First-principles data

Compound	Space group	Method	Result	lab value
monoclinic KVWO<sub>6</sub>	No. 8	HSE	computed E<sub>g</sub> (direct) 4.49 eV	-
tetragonal ordered Sr<sub>0.5</sub>Ca<sub>0.5</sub>IF	No. 99	HSE	computed E<sub>g</sub> (direct) 5.27 eV	-
LiCaP	Pnma	HSE06+D3	computed E<sub>g</sub> (direct) 1.82 eV; crystallographic density D<sub>x</sub> 2.46 g/cm³; energy above the lowest-energy combination of other phases -118 meV per atom	-
tetragonal lithium sulfate	No. 87	r²SCAN+rVV10	computed E<sub>g</sub> (direct) 6.32 eV	-
cubic Ba<sub>2</sub>HfGeO<sub>6</sub>	No. 225	HSE	computed E<sub>g</sub> (direct) 5.88 eV	-
trigonal CdTc<sub>2</sub>O<sub>6</sub>S<sub>2</sub>	No. 164	HSE	computed E<sub>g</sub> (direct) 2.69 eV	-
BiNbO4	I41/amd	HSE	computed E<sub>g</sub> (direct) 4.39 eV	BiNbO4 (P-1): optical gap 3.36 eV (at an unstated temperature, by diffuse reflectance, on a polycrystal)
Hg3HfCl6	P-1	HSE06+D3	computed E<sub>g</sub> (direct) 2.86 eV; crystallographic density D<sub>x</sub> 6.29 g/cm³; energy above the lowest-energy combination of other phases 13 meV per atom	-
monoclinic LaHgI<sub>5</sub>	No. 8	HSE06+D3	computed E<sub>g</sub> (direct) 2.24 eV; computed E<sub>g</sub> (with SOC) 1.90 eV; crystallographic density D<sub>x</sub> 5.91 g/cm³; energy above the lowest-energy combination of other phases 46 meV per atom	-
Na3Sc(BO3)2	P21/c	r²SCAN	computed E<sub>g</sub> (direct) 4.26 eV	-
moschelite (mercurous iodide)	No. 139	rev-vdW-DF2	computed E<sub>g</sub> (direct) 1.63 eV	-
monoclinic Ba<sub>5</sub>Hf<sub>3</sub>Sb<sub>2</sub>O<sub>15</sub>	No. 12	HSE	computed E<sub>g</sub> (direct) 3.54 eV	-
cristobalite-type boron phosphate	No. 82	HSE	computed E<sub>g</sub> (direct) 9.77 eV	-
triclinic Hg<sub>3</sub>SnF<sub>6</sub>	No. 2	HSE	computed E<sub>g</sub> (direct) 2.82 eV	-
CaMg5Sb4	P-3m1	HSE	computed E<sub>g</sub> (direct) 1.91 eV	-
rhombohedral Rb<sub>2</sub>LuInF<sub>6</sub>	No. 146	HSE	computed E<sub>g</sub> (direct) 5.27 eV	-
orthorhombic CsAuTe	No. 51	HSE	computed E<sub>g</sub> (direct) 1.78 eV	-
Cs4Pb4Cl3F9	P4mm	HSE	computed E<sub>g</sub> (direct) 4.36 eV	-
rhombohedral CsTl<sub>3</sub>F<sub>4</sub>	No. 160	HSE	computed E<sub>g</sub> (direct) 3.68 eV	-
AgAlGeTe4	I-4	HSE	computed E<sub>g</sub> (direct) 1.76 eV	-
CdGeSb₂Br₄	P3m1, #156	HSE06+D3	computed E<sub>g</sub> (direct) 0.98 eV; crystallographic density D<sub>x</sub> 5.25 g/cm³; energy above the lowest-energy combination of other phases 53 meV per atom	-
rhombohedral Cs<sub>3</sub>(CO<sub>3</sub>)F	No. 167	HSE	computed E<sub>g</sub> (direct) 5.15 eV	-
YS2F	Cmmm	HSE	computed E<sub>g</sub> (direct) 1.40 eV	-
orthorhombic InHfF<sub>7</sub>	No. 38	HSE	computed E<sub>g</sub> (direct) 7.28 eV	-
cubic Cs<sub>2</sub>MgBr<sub>4</sub>	No. 227	r²SCAN	computed E<sub>g</sub> (direct) 4.40 eV	-
RbTaO3	Pm-3m	HSE	computed E<sub>g</sub> (direct) 3.93 eV; crystallographic density D<sub>x</sub> 8.00 g/cm³; energy above the lowest-energy combination of other phases 63 meV per atom	-
monoclinic IrSbAs	No. 14	HSE	computed E<sub>g</sub> (direct) 1.35 eV	-
Li2TlLuO4	I-4m2	r²SCAN	computed E<sub>g</sub> (direct) 1.49 eV	-
monoclinic Rb<sub>3</sub>GaO<sub>3</sub>	No. 12	HSE	computed E<sub>g</sub> (direct) 4.03 eV; crystallographic density D<sub>x</sub> 4.37 g/cm³; energy above the lowest-energy combination of other phases -25 meV per atom	-
RbNa2AlH6	R3m	HSE	computed E<sub>g</sub> (direct) 3.73 eV	-
rhombohedral lithium indium oxide	No. 166	HSE	computed E<sub>g</sub> (direct) 4.15 eV; crystallographic density D<sub>x</sub> 5.87 g/cm³; energy above the lowest-energy combination of other phases 21 meV per atom	-
2H-molybdenum diselenide	-	HSE	computed E<sub>g</sub> (direct) 1.80 eV	smallest direct gap 1.42 eV (bulk)